First-principles data

1. Cs<sub>3</sub>Rb<sub>3</sub>SeS<sub>2</sub> (P-62m): r2SCAN+rVV10 volume 37.5 Å³/atom
2. CsTlTi<sub>2</sub>O<sub>5</sub> (Cm): DD-r2SCANH with spin-orbit coupling excess of the least direct gap over the band gap by DD-r2SCANH 0.02 eV
3. LiAlVO<sub>3</sub> (C2/m): DFT-r2SCAN density 4.23 g/cm³, energy above competing phases 57 meV/atom, cohesive energy 5.75 eV/atom
4. Mn<sub>3</sub>IrSi (P2<sub>1</sub>3), spin-unpolarized: DFT-PBE formation energy -0.07 eV/atom
5. perovskite SrBiO<sub>3</sub>: DFT-r2SCAN density 7.39 g/cm³, energy above competing phases -6 meV/atom, cohesive energy 4.52 eV/atom
6. AgZn2InS4 (I-4): r2SCANh calculated least direct gap 2.09 eV, density 4.58 g/cm³, energy above competing phases 13 meV/atom
7. LaCo<sub>4</sub>Cu (P-6m2): DFT-PBE net magnetic moment 0.85 μB/atom
8. BaPt (Cmcm): DFT-PBE calculated band gap 0.00 eV
9. NaTl<sub>2</sub>CoCl<sub>6</sub> (Fm-3m), spin-unpolarized: r2SCAN+rVV10 shear modulus 15.8 GPa, Young's modulus 40.9 GPa
10. Pb<sub>2</sub>ZnF<sub>6</sub> (Imm2): DFT-HSE06 calculated band gap 5.96 eV
11. NaZn<sub>4</sub>As<sub>3</sub> (P-3m1): DFT-r2SCAN bulk modulus 51 GPa
12. Cu<sub>2</sub>(OH)F<sub>3</sub> (Pc): r2SCANh volume 10.1 Å³/atom
13. cubic MnZrF<sub>6</sub>: r2SCAN+U volume 17.5 Å³/atom
14. YCu<sub>2</sub> (P6/mmm), (10-11)-oriented surface: DFT-r2SCAN work function 3.49 eV
15. CsMo<sub>2</sub>O<sub>3</sub>(PO<sub>4</sub>)<sub>2</sub> (P2<sub>1</sub>/c): r2SCAN+U volume 15.7 Å³/atom; vs lab value: volume 15.27 Å³/atom (diffraction)
16. KGdSiTe4 (Pnma): DFT-r2SCAN largest atomic moment 7.04 μB, magnetisation 0.00 T, lead of parallel spins over the best other order -2 meV per magnetic atom
17. RbNi(SeH)Se (P2<sub>1</sub>/m): DFT-r2SCAN volume 25.0 Å³/atom
18. CsAs<sub>3</sub>O<sub>4</sub>Cl<sub>2</sub> (P1): r2SCANh volume 24.8 Å³/atom
19. Li<sub>3</sub>V<sub>2</sub>O<sub>5</sub> (C2/m): r2SCAN+U formation energy -2.46 eV/atom
20. Bi<sub>2</sub>InTe<sub>4</sub> (R-3m): r2SCAN+rVV10 calculated band gap 0.00 eV
21. Fe2CrO4 (Imma): r2SCAN+U formation energy -1.90 eV/atom
22. CsLuCdTe<sub>3</sub> (Cmcm): DFT-r2SCAN volume 37.6 Å³/atom; vs lab value: volume 36.40 Å³/atom (293 K, diffraction)
23. antifluorite potassium hexachloroplatinate: HSE06, on r2SCAN+rVV10's cells HSE06 gap's slope with pressure -94.1 meV per GPa
24. cubic perovskite CsMgF<sub>3</sub>: DFT-r2SCAN net magnetic moment 0.00 μB/atom